| formula | space group | case | theory | remark | result | experiment |
|---|---|---|---|---|---|---|
| hcp Ir | P63/mmc | - | DFT (PBE) | - | lattice constant a 2.745 Å; lattice constant c 4.447 Å; density 21.99 g/cm³; mean distance to the nearest neighbour 2.731 Å; shortest distance between two atoms 2.731 Å | Ir (fcc, Fm-3m): density = 22.42 g/cm³ (293 K) |
| D019 Mg3Sn | - | neutral tin vacancy (V_Sn), Sn-rich case, periodic cell with 24 atoms | DFT (r2SCAN) | - | formation energy 1.58 eV | - |
| TiCrH | No. 38 | (110) surface plane, 8.7 Å thick film | DFT (PBE) | doubtful | work function 3.51 eV | - |
| TiSnSe4 | No. 12 | sheet, 3 layers thick | PBE+D3(BJ) | - | cleavage energy 0.42 J/m2 | - |
| In5P3As2 | No. 8 | - | DFT (PBEsol) | - | lattice constant a 7.304 Å; lattice constant b 4.217 Å; lattice constant c 17.38 Å | - |
| Ag6ZnIn | No. 123 | neutral zinc-on-indium antisite (Zn_In), periodic cell with 32 atoms | DFT (PBE) | - | density of states within about 0.4 eV of the Fermi level 0.300 states/eV per atom | - |
| W4MoS5Se5 | Cm | neutral S-on-Se antisite (site 4 of 5), 30-atom cell | PBE+D3(BJ) | - | mean outward shift of the defect site's first shell of neighbours -0.005 Å; largest shift of a host atom 0.046 Å | - |
| AlInO3 | No. 155 | neutral aluminum-on-indium antisite (Al_In), periodic cell with 40 atoms | hybrid DFT (HSE06) | - | calculated widest gap near the Fermi level 4.153 eV; calculated gap between filled and empty levels 4.153 eV | - |
| L12 Fe3Ge | - | (111) surface plane, 10.5 Å thick film | DFT (PBE) | - | density of states within about 0.2 eV of the Fermi level 0.605 states/eV per atom; spin polarisation near the Fermi level -45.91 %; largest spin moment on one atom 2.335 μB | - |
| Sn3ZnO4 | No. 25 | chlorine replacing oxygen (Cl_O) (next to 2 Zn), substitution level 1/16 | PBE+D3(BJ) | doubtful | net spin moment of the cell 0.108 μB; largest spin moment on one atom 0.003 μB | - |
| nickel tungstate (NiWO4) | No. 13 | (001) surface plane, 9.9 Å thick film | DFT (PBE) | - | ionization energy 7.29 eV | - |
| demicheleite-(I) (bismuth sulfoiodide) | No. 62 | (010) surface plane, 8.4 Å thick film | LAK | - | electron affinity 3.81 eV | BiSI (Pnma): electron affinity = 4.3 eV (film, nanostructure, UPS ionisation energy minus optical gap) |
| MgHfO3 | R3c | - | DFT (PBE) | doubtful | mean distance to the nearest neighbour 2.044 Å | - |
| NaBeSb | No. 194 | aluminum replacing beryllium (Al_Be), 1-in-8 doping, with -1.6% equibiaxial strain parallel to (0001) | DFT (PBEsol) | doubtful | net spin moment of the cell 0.333 μB; largest spin moment on one atom 0.023 μB | - |
| LiSr2Ge3 | Pnnm | (010) surface, 5.9 Å film | DFT (PBE) | - | work function 2.00 eV | - |
| CuPt-ordered InGaSb2 | - | (11-20) surface plane, 6.8 Å thick film | DFT (PBE) | - | mean distance to the nearest neighbour 2.733 Å; distance between the film's outermost nuclei 5.239 Å; shortest distance between two atoms 2.671 Å | - |
| SnGe4C | P3m1 | Ga substituting for Sn, 1 in 4 | DFT (r2SCAN) | - | substitution energy -0.83 eV | - |
| HInO2 | No. 31 | (100) surface plane, 8.1 Å thick film | PBE0@PBE | - | ionization energy 7.86 eV | - |
| SnSi3O8 | P2 | - | DFT (PBEsol) | - | mean electron effective mass 0.36 m_e | - |
| InGa3As4 | No. 215 | magnesium replacing indium (Mg_In), substitution level 1/4 | PET-MAD-S 1.6+D3(BJ) (machine-learned potential) | - | substitution energy -0.11 eV | - |
| TaW | No. 67 | (010) surface plane, 6.9 Å thick film | DFT-LDA | - | density of states within about 0.2 eV of the Fermi level 1.015 states/eV per atom | - |
| Hf3ZrC4 | No. 221 | - | DFT (r2SCAN) | - | density of states within about 0.4 eV of the Fermi level 0.126 states/eV per atom; shear modulus (Hill average) 189.0 GPa; Young's modulus (Hill average) 449.9 GPa; energy of mixing from HfC and ZrC in the Fm-3m structure 3.401 meV/atom | - |
| TiV3Al2C2 | No. 156 | cadmium replacing aluminum (Cd_Al) (next to 6 Al and 6 V), substitution level 1/8 | DFT-LDA | doubtful: it includes the strain energy of another functional's geometry | substitution energy 0.93 eV | - |
| InLiO | No. 123 | (110) surface plane, 6.4 Å thick film | DFT (PBEsol) | - | work function 3.91 eV | - |
| AuCu3-type YPt3 | - | neutral platinum-on-yttrium antisite (Pt_Y), periodic cell with 32 atoms | DFT (PBEsol) | - | mean outward shift of the defect site's first shell of neighbours -0.059 Å; largest shift of a host atom 0.059 Å | - |
| Ga2Al3As5 | No. 44 | (100) surface plane, 8.1 Å thick film | PBE0@PBE | doubtful: the k-points may have missed a band edge, or a crossing of bands | electron affinity 3.51 eV | - |
| KCdSb | No. 129 | (100) surface plane, 9.6 Å thick film | DFT (PBEsol) | - | surface energy 0.37 J/m2 | - |
| Cd5STe4 | No. 160 | (11-20) surface plane, 6.9 Å thick film | PBE+D3 | - | ionization energy 5.39 eV | - |
| fluorite-type strontium chloride | No. 225 | (111) surface plane, 12.0 Å thick film | DFT (PBE) | - | ionization energy 7.31 eV | - |
| lithium hydroxide (LiOH) | No. 129 | sheet, layer count 1 | SevenNet-l3i5+D3(BJ) (machine-learned potential) | - | cleavage energy 0.47 J/m2 | - |
| scandium aluminate (ScAlO3) | No. 160 | (11-20) surface plane, 11.2 Å thick film | rigid-ion Morse (force field) | - | surface energy 1.84 J/m2 | - |
| PbAs2O6 | No. 162 | titanium replacing arsenic (Ti_As), substitution level 1/6 | DFT (PBE) | doubtful: it includes the strain energy of another functional's geometry | substitution energy -4.15 eV | - |